Al$_2$CuO$_4$ [P$\bar{1}$] by r²SCAN -> highest magnetic moment on any atom 0.66 Bohr magnetons, saturation magnetisation μ_0M_s 0.00 T, lowest energy among non-FM spin configurations, referenced to FM -14 meV per magnetic atom
TiZrSr$_2$O$_6$ [P2$_1$/c] by r²SCAN -> E$_f$ -3.5 eV atom⁻¹
SiB$_2$O$_5$ [C2] by r²SCAN+rVV10 -> ε(0) 3
RbK4Bi2 [R-3m] by HSE -> computed E$_g$^dir 0.07 eV
Ti$_3$ZrSb$_2$ [P4/mmm] by r²SCAN -> E$_f$ -0.6 eV atom⁻¹
CuBiSeCl$_2$ [Cmcm] by r²SCAN+D4 -> highest zone-centre vibrational wavenumber excluding the longitudinal-optical (LO) shift 276 cm^-1
Ta2BSe2 [R-3m] by r²SCAN+D4 -> ρ 9.81 g cm⁻³, formation energy with respect to competing phases 12 meV atom⁻¹, N(E$_F$) 0.30 per eV per atom
lithium niobate-type MgGeO$_3$ by HSE -> computed E$_g$ 4.6 eV [measured: MgGeO3 (Pbca): optical gap = 5.68 eV (polycrystal, 295 K, diffuse reflectance)]
AuPd$_2$Mg$_3$H$_3$ [P$\bar{3}$m1] by r²SCAN, quasi-harmonic to first order -> r2SCAN-calculated average linear thermal expansivity at T = 300 K 22.3 10⁻⁶/K, r2SCAN-calculated mean Grüneisen constant at 300 K 2.21
BaCsP [F$\bar{4}$3m] by HSE -> computed E$_g$^dir 1.66 eV
CsGeF$_3$ [R3m] by r²SCAN+rVV10 -> E$_f$ -2.7 eV atom⁻¹
PbTe [P6$_3$/mmc] by HSE -> computed E$_g$^dir 0.94 eV [measured: PbTe (rocksalt, Fm-3m): smallest direct gap = 0.32 eV (300 K)]
BiYS$_2$I$_2$ [Pmm2] by r²SCAN+D4 -> cell volume per atom 36 Å³/atom
GaNi$_5$As [P4/mmm] by r²SCAN -> E$_f$ -0.3 eV atom⁻¹
NbHg$_2$Cl$_7$ [Cc], temperature: 300, bands: hse06, carriers: holes, doping: 19 by strained cells' levels (r²SCAN, without spin-orbit coupling) -> valence-band deformation potential 2.4 eV
Li2Se2 [P63/mmc] by r²SCAN+rVV10 -> E$_f$ -1.0 eV atom⁻¹
GaAlF6 [R-3] by r²SCAN+rVV10 -> ρ 4.08 g cm⁻³, formation energy with respect to competing phases 4 meV atom⁻¹
TiLi$_2$GeB$_2$O$_8$ [I$\bar{4}$] by r²SCAN -> ρ 3.26 g cm⁻³, formation energy with respect to competing phases 40 meV atom⁻¹, energy of cohesion 5.88 eV atom⁻¹
PdK$_2$CsF$_5$ [P4/mbm] by HSE -> computed E$_g$ 4.7 eV
AlSCl$_7$ [R3m] by r²SCAN+D4 -> net spin moment 0.0 μB per atom
defect chalcopyrite CdGa2S4 [I-4] by r²SCAN, static, by perturbation theory -> powder-averaged static SHG coefficient 13.56 pm/V, maximum static SHG coefficient for parallel polarizations 18.52 pm/V
LaIrP [I41md] by GGA-PBEsol -> electron-phonon-coupling-weighted log-average phonon energy 12.0 meV, λ$_L$ (clean limit) 87 nm, clean-limit coherence length 44 nm, relative width of the superconducting gap distribution on the Fermi surface 38 %, electron–phonon coupling constant times mean square phonon energy 240 meV²
WTe2 [P-6m2] by optB86b-vdW -> net spin moment 0.0 μB per atom
NbLi$_3$O$_4$ [Pmn2$_1$] by GGA-PBEsol -> ε(0) 7 [measured: NbLi3O4 (phase not stated): static permittivity = 15.8 (ceramic, at microwave frequency, sintered at 930 °C for 2 h)]